Simulation summary

Task: estimate the rVV10 result for a sheet of PbGeBr2I2 (P2/m) (1 layer).
Answer: computed direct gap Eg,dir 2.317 eV

Task: estimate the MS2 result for sulfur on the fluorine site in α-quartz BeF2 (on 1 of 18 sublattice sites).
Answer: computed width of the largest electronic gap close to EF 4.423 eV and computed electronic gap between occupied and empty levels 1.683 eV

Q: What does GGA-PBE give for chlorine on the oxygen site (next to 4 Be) in ZnBe3O4 (Amm2, no. 38) (on 1 of 16 sublattice sites)?
A: The substitution energy E_sub is 5.08 eV.

Q: What does GGA-PBEsol give for boron on the carbon site (next to 6 Ti) in WTi7C4 (R3m, no. 160) (on 1 of 8 sublattice sites)?
A: The lattice parameter a is 6.024 Å, the lattice parameter c is 14.76 Å, the average nearest-neighbor distance at the 6-coordinate dopant site is 2.134 Å and the ΔV/V (per-atom volumes) is 1.194 %.

Task: estimate the GGA-PBE result for the orthorhombic Ni2Ge (001) surface (slab thickness = 10.9 Å).
Answer: DOS near EF (about ±0.2 eV) 0.518 states/eV per atom

Q: What does GGA-PBE give for AlInO3 (C2/m, no. 12) (remark: doubtful: it includes the strain energy of another functional's geometry)?
A: The enthalpy of formation is -2.19 eV/atom.

Q: What does RPBE give for the NbTaAsP (100) surface (Imm2, no. 44) (slab thickness = 6.7 Å)?
A: The DOS near EF (about ±0.2 eV) is 0.647 states/eV per atom.

Q: What does GGA-PBE give for the Cu3Ni2 (001) surface (Immm, no. 71) (slab thickness = 6.3 Å)?
A: The DOS near EF (about ±0.2 eV) is 1.200 states/eV per atom and the maximum spin magnetic moment on a single atom is 0.339 Bohr magnetons.

Q: What does r²SCAN give for arsenic on the sulfur site in zinc blende BeS (F-43m, no. 216) (with 6.25% arsenic) (remark: doubtful)?
A: The M_tot per cell is 0.109 Bohr magnetons and the maximum spin magnetic moment on a single atom is 0.018 Bohr magnetons.

Q: What does GGA-PBEsol give for the TiZrSi2 (010) surface (Pmn2_1, no. 31) (slab thickness = 13.4 Å)?
A: The work function Φ is 2.65 eV.

Q: What does r²SCAN+rVV10 give for W2Ta2SSe7 (Pm, no. 6)?
A: The DOS near EF (about ±0.4 eV) is 0.317 states/eV per atom.

Q: What does GGA-PBEsol give for the TaC (10-10) surface (P6_3mc, no. 186) (slab thickness = 5.9 Å) (remark: doubtful)?
A: The DOS near EF (about ±0.2 eV) is 0.509 states/eV per atom.

Task: estimate the DFT-LDA result for TiAg2K2Te4 (P4_2/mcm, no. 132) (remark: doubtful).
Answer: me* 1.35 m₀

Q: What does GGA-PBE give for the (110) surface of CoNiB (Fmmm) (7.2 Å film)?
A: The DOS near EF (about ±0.2 eV) is 0.991 states/eV per atom, the spin polarisation near the Fermi level is -43.96 % and the maximum spin magnetic moment on a single atom is 1.282 Bohr magnetons.

Q: What does PBE+D3(BJ) give for tellurium on the iodine site in AuI (P4_2/ncm, no. 138) (12.5% Te doping, +3% biaxial strain in the (001) plane) (remark: doubtful: the moment doesn't fit the electron count, so bands are partly filled on this k-mesh)?
A: The M_tot per cell is 0.807 Bohr magnetons and the maximum spin magnetic moment on a single atom is 0.242 Bohr magnetons.

Q: What does GLLB-SC give for a 2D sheet of Ga2TeSe (R3m, no. 160) (number of layers: 2)?
A: The computed VBM–CBM gap is 1.62 eV.
As measured, GaTe0.5Se0.5 (alloy, monoclinic, C2/m) has a band gap of 1.8 eV (nanostructure, photoluminescence).

Q: What does r²SCAN give for the CoMoSi (110) surface (F-43m, no. 216) (slab thickness = 9.8 Å)?
A: The maximum spin magnetic moment on a single atom is 0.258 Bohr magnetons.

Q: What does r²SCAN give for the IrLaP (110) surface (I4_1md, no. 109) (slab thickness = 5.8 Å) (remark: doubtful: it includes the strain energy of another functional's geometry)?
A: The surface energy is 1.14 J m-2.

Task: estimate the r²SCAN result for iodine on the tellurium site in NaCl-type LaTe (on 1 of 16 sublattice sites).
Answer: lattice parameter a 6.492 Å, average nearest-neighbor distance at the 6-coordinate dopant site 3.313 Å and ΔV/V (per-atom volumes) 0.062 %

Q: What does PET-OMAD-S (machine-learned potential) give for GaLiS2 (P-3m1, no. 164)?
A: The Hill-averaged shear modulus GH is 36.78 GPa, the Young's modulus (Voigt–Reuss–Hill average) is 93.07 GPa, the elastic stiffness coefficient c11 is 137.0 GPa, the elastic stiffness coefficient c12 is 53.63 GPa, the elastic stiffness coefficient c13 is 19.64 GPa and the elastic stiffness coefficient c33 is 137.5 GPa.

Q: What does r²SCAN give for B20 CrSi (remark: doubtful: it includes the strain energy of another functional's geometry)?
A: The enthalpy of formation is -0.10 eV/atom.
In the lab, it shows a formation enthalpy of -0.31306 eV/atom (298.15 K).

Task: estimate the SevenNet-0 (machine-learned potential) result for NiPdGeSi (Pmn2_1, no. 31) (remark: doubtful: it relaxed to a cell whose proportions differ from the given one's by over 8%).
Answer: min. optical phonon freq. at Γ (imag. as negative) 72.05 cm-1

Q: What does GGA-PBEsol give for NbTaSc2O8 (C222, no. 21)?
A: The Hill-averaged shear modulus GH is 49.36 GPa, the Young's modulus (Voigt–Reuss–Hill average) is 135.3 GPa, the highest Gamma-point phonon wavenumber of the calculated cell is 881.5 cm-1, the Poisson's ratio (Voigt–Reuss–Hill average) is 0.371, the longitudinal wave velocity of the polycrystalline aggregate is 6.793 km s⁻¹ and the transverse sound velocity vt of the polycrystalline aggregate is 3.080 km s⁻¹.

Task: estimate the r²SCAN result for a neutral nitrogen interstitial defect in Cu3Au-type Pt3Sc (simulation box of 32 atoms).
Answer: DOS near EF (about ±0.4 eV) 0.481 states/eV per atom

Task: estimate the r²SCAN result for aluminum on the magnesium site in Ga3Mg (P6_3/mmc, no. 194) (on 1 of 6 sublattice sites) (remark: doubtful).
Answer: DOS near EF (about ±0.4 eV) 0.415 states/eV per atom

Task: estimate the PET-MAD-S 1.6 (machine-learned potential) result for the SnMg2 (10-10) surface (P-62m, no. 189) (slab thickness = 14.6 Å).
Answer: surface energy 0.56 J m-2

Q: What does GGA-PBEsol give for the Co2SrAs2 (101) surface (I4/mmm, no. 139) (slab thickness = 3.7 Å)?
A: The magnetic moment is 0.38 Bohr magnetons per atom.

Q: What does r²SCAN+D3(BJ) give for a 2D sheet of CdCl2 (R-3m, no. 166) (number of layers: 2)?
A: The CBM depth below vacuum is 4.00 eV.

Q: What does GGA-PBE give for Ti3TaSi4 (Pmmm, no. 47)?
A: The lattice parameter a is 3.599 Å, the b is 4.408 Å and the lattice parameter c is 7.572 Å.

Task: estimate the MACE-MPA-0 (machine-learned potential) result for Bi3Tl2KS6 (C2/m, no. 12).
Answer: transverse sound velocity vt of the polycrystalline aggregate 1.769 km s⁻¹ and Debye temperature derived from elastic moduli 193.4 K

Task: estimate the r²SCAN+rVV10 result for neutral antisite titanium on the niobium sublattice in NbTiC2 (R-3m, no. 166) (28-atom cell, μi = μi(pure element)) (remark: doubtful: it includes the strain energy of another functional's geometry).
Answer: defect formation energy -0.71 eV

Q: What does CHGNet 0.3.0 (machine-learned potential) give for Zr2GeSiO8 (P2/m, no. 10)?
A: The V/N is 11.0 Å3/atom.